Calculated properties

r2SCAN+rVV10 gives uzonite (tetraarsenic pentasulfide) a bulk modulus of 14 GPa.
r2SCAN+rVV10 predicts that ZnSiAs2 (space group Pmc21) has a bulk modulus of 79 GPa.
r2SCAN+U gives LaLuV2O6 (space group P21) a bulk modulus of 185 GPa.
r²SCAN gives thallium copper sulfide (TlCu4S3) (space group No. 123) a bulk modulus of 56 GPa.
r2SCAN+rVV10 predicts that actinium phosphide (AcP) (space group No. 225) has a bulk modulus of 71 GPa.
LDA predicts that ZrScLaBaO6 (space group No. 11) has a bulk modulus of 171 GPa.
r²SCAN gives barium tungsten oxide-II a bulk modulus of 66 GPa. In experiments on BaWO4 (scheelite, I41/a), the bulk modulus is 52 GPa (300 K, powder x-ray diffraction under pressure).
r²SCAN predicts that niobium vanadium carbide (Nb2VC2) (space group No. 12) has a bulk modulus of 235 GPa.
r²SCAN predicts that luzonite-type Ga3InN4 has a bulk modulus of 179 GPa.
r²SCAN predicts that CaPb5 intermetallic (space group No. 65) has a bulk modulus of 42 GPa.
r²SCAN predicts that lithium cobalt nickel silicide (LiCo3Ni4Si14) (space group No. 12) has a bulk modulus of 175 GPa.
r²SCAN predicts that Ca6Sn2NCl (space group Fm-3m) has a bulk modulus of 46 GPa.
r²SCAN gives V7Fe17Ga4Al4 intermetallic (space group No. 139) a bulk modulus of 151 GPa.
r²SCAN gives cobalt(IV) oxide (CoO2) (space group No. 60) a bulk modulus of 264 GPa.
r²SCAN gives chalcopyrite SnMgSb2 a bulk modulus of 41 GPa.
r²SCAN predicts that MgTaOsGa (space group F-43m) has a bulk modulus of 191 GPa.
r²SCAN gives titanium(IV) oxide (TiO2) (space group No. 5) a bulk modulus of 128 GPa. As measured, TiO2 (rutile, P42/mnm) has a bulk modulus of 222 GPa (K' fixed at 4, high-pressure X-ray diffraction).
r2SCAN+rVV10 predicts that Zn4In15GaO4N16 (space group P1) has a bulk modulus of 139 GPa.
r²SCAN predicts that orthorhombic lanthanum scandium oxide (space group No. 62) has a bulk modulus of 167 GPa.
r²SCAN gives Cr2GdSbO6 (space group No. 7) a bulk modulus of 172 GPa.
PBEsol predicts that HfOs2Ir2Ga3 intermetallic (space group No. 160) has a bulk modulus of 249 GPa.
r²SCAN predicts that ytterbium osmium hydride (Yb2OsH6) (space group No. 225) has a bulk modulus of 71 GPa.
r²SCAN predicts that KReN2 (space group P63/mmc) has a bulk modulus of 187 GPa.
r2SCAN+U predicts that magnesium manganese oxide (Mg4MnO5) (space group No. 87) has a bulk modulus of 164 GPa.
r2SCAN+rVV10 predicts that HfRhBi (space group F-43m) has a bulk modulus of 144 GPa.
r2SCAN+rVV10 predicts that HgPt2Se3 (space group P-3m1) has a bulk modulus of 71 GPa.
r²SCAN gives indium tungsten oxide (In3W5O15) (space group No. 127) a bulk modulus of 214 GPa.
PBEsol gives TaHfCP (space group No. 187) a bulk modulus of 230 GPa.
r²SCAN predicts that gallium aluminum iodide (GaAlI4) (space group No. 33) has a bulk modulus of 6 GPa.
r²SCAN predicts that scandium hafnium nitride (Sc2Hf3N4) (space group No. 164) has a bulk modulus of 213 GPa.
r²SCAN predicts that Y3AsN4 (space group No. 160) has a bulk modulus of 138 GPa.
r2SCAN+U predicts that BeCoCr4O8 (space group F-43m) has a bulk modulus of 200 GPa.